Calculated properties

1. indium sulphide (space group P1, #1), antimony-for-sulfur substitution (SbS) (site 2 of 3), 1 out of 21: rVV10 total magnetic moment per cell 1 μB, maximum local spin moment 0.228 μB
2. Au₄Mg₆Sr (space group P-6m2, #187), neutral vacancy on the gold sublattice (VAu) (9-fold site), cell size N_atoms = 33: HSE06 electronic density of states near the Fermi level (within about 0.4 eV) 0.372 states/eV per atom
3. IrLaSbO (space group P4/nmm, #129), (100) facet, 8.4-Å-thick slab: PBEsol work function Φ 3.58 eV
4. Zn₂CdSSe₂ (space group Cm, #8): vdW-DF-C09 V/N 23.7 Å^3/atom
5. PdKCsH₆ (space group F-43m, #216): PBEsol mean electronic dielectric constant ε∞ 2.892, isotropically averaged refractive index n(λ → ∞) 1.700, birefringence n∥ − n⊥ relative to the optic axis 0.000
6. BiSr₃S₄ (space group I4/mmm, #139), (100) facet, 9.0-Å-thick slab: PBEsol surface energy 0.37 J/m²
7. Al₃GaIn₂Sb₆ (space group P1, #1): HSE06 computed maximum bandgap in the neighbourhood of the Fermi energy 1.217 eV, computed HOMO-LUMO energy gap ΔEHL 1.217 eV
8. AgTlK₂H₄ (space group Imm2, #44): r²SCAN (remark: doubtful: the cell and its end members may not have kept one structure) energy relative to the composition-weighted average of Tl₃AgH₄ and K₃AgH₄ in their Imm2 forms -114.5 meV per atom
9. InAl5P2As4 (space group P3m1), neutral Al-on-In antisite, 48-atom cell, from the pure elements: TM (remark: doubtful: it includes the strain energy of another functional's geometry) defect formation energy -0.69 eV
10. Zn₃CdS₂Te₂ (space group Cm, #8), gallium-for-zinc substitution (GaZn) (site 6 of 6), 1 out of 12: r2SCAN+D3(BJ)-ATM substitution energy E_sub 1.14 eV
11. HgCd₇S₆Te₂ (space group P3m1, #156), chlorine-for-sulfur substitution (ClS) (site 1 of 6), 1 out of 18: SOGGA11 computed maximum bandgap in the neighbourhood of the Fermi energy 0.369 eV, computed HOMO-LUMO energy gap ΔEHL 0.000 eV
12. ReVMo₂Te₈ (space group Pmm2, #25), bromine-for-tellurium substitution (Br(Te)) (next to 2 Mo and 1 Re), 12.5% Br doping: r2SCAN+rVV10 electronic density of states near the Fermi level (within about 0.4 eV) 0.344 states/eV per atom, near-EF spin polarization -20.97 %, maximum local spin moment 1.230 μB
13. 4H-lead diiodide, sheet, layer count 4: LDA computed direct gap Eg,dir 2.139 eV; vs experimental value: PbI2 (P63mc): optical gap = 2.58 eV (nanostructure, 3 layers, 3 nm, 4 K, exciton photoluminescence peak wavelength)
14. Nb8Fe (space group Fmmm), (001) surface, 13.6 Å film: r2SCAN+rVV10 work function Φ 4.72 eV
15. NiRb₄O₄ (space group C2/m, #12), (010) facet, 12.7-Å-thick slab: r²SCAN (remark: doubtful: the gap is so narrow that the bands may be crossed or inverted) computed bandgap energy 0.03 eV
16. MoPAs (space group C2/m): PET-OMat-S (machine-learned potential) compression modulus 147 GPa
17. Sn₂ZrHf₂Se₁₀ (space group P-1, #2): LDA electronic density of states near the Fermi level (within about 0.4 eV) 0.319 states/eV per atom
18. Sn₂Au₂PdSb₂ (space group C2/m, #12): r2SCAN+SOC electronic density of states near the Fermi level (within about 0.2 eV) 0.413 states/eV per atom
19. PtPdCo₃Fe₂ (space group Cm, #8): LDA electronic density of states near the Fermi level (within about 0.4 eV) 1.200 states/eV per atom, near-EF spin polarization -39.26 %, maximum local spin moment 2.638 μB
20. Cu₃Ti (space group P6₃/mmc, #194): r²SCAN V/N 12.8 Å^3/atom
21. WIrO₄ (space group I4₁md, #109): vdW-DF-C09 electronic density of states near the Fermi level (within about 0.4 eV) 0.457 states/eV per atom
22. Sc₄GeS₃, (100) film, approximately 8 Å thick, with Y on the outermost Sc sites: HSE06 work function Φ 2.83 eV
23. Al₂In₂NP₃ (space group P3m1, #156), (11-20) facet, 9.6-Å-thick slab: CHGNet 0.3.0 (machine-learned potential) surface energy 0.36 J/m²
24. HfRhNiSn (space group F-43m), (110) surface, 9.0 Å film: r²SCAN work function Φ 4.16 eV
25. Bi₃SeS₃ (space group P2₁/m, #11), (010) facet, 9.6-Å-thick slab: PBEsol work function Φ 4.17 eV
26. CuAu₂ (space group I4/mmm, #139), (001) facet, 21.9-Å-thick slab: r2SCAN+SOC electronic density of states near the Fermi level (within about 0.2 eV) 0.264 states/eV per atom
27. IrBaP (space group Cmce, #64), (001) facet, 15.4-Å-thick slab: BEEF-vdW work function Φ 4.09 eV
28. SnGaAg₂Sr (space group I4mm, #107), neutral vacancy on the strontium sublattice (VSr), cell size N_atoms = 25: r²SCAN electronic density of states near the Fermi level (within about 0.4 eV) 0.443 states/eV per atom
29. Ag₂Pt₃ (space group P-3m1, #164), iron-for-platinum substitution (FePt) (next to 3 Ag and 9 Pt), 1 out of 21: r²SCAN a 2.772 Å, cell length c 11.91 Å, ⟨d⟩ from the doped site to its 12 NNs 2.801 Å, change in average atomic volume -0.251 %
30. Zn₂HgCd₂S₅ (space group Cm, #8): PBEsol+D3 computed maximum bandgap in the neighbourhood of the Fermi energy 0.835 eV, computed HOMO-LUMO energy gap ΔEHL 0.835 eV
31. CuPt₆Sb (space group P4/mmm, #123): PBEsol electronic density of states near the Fermi level (within about 0.4 eV) 0.729 states/eV per atom
32. ZnPdLa₂ (space group P2₁/m, #11), neutral vacancy on the lanthanum sublattice (VLa) (next to 3 Pd and 4 Zn), pure-element reservoirs, 32-atom supercell: r²SCAN defect formation energy 2.24 eV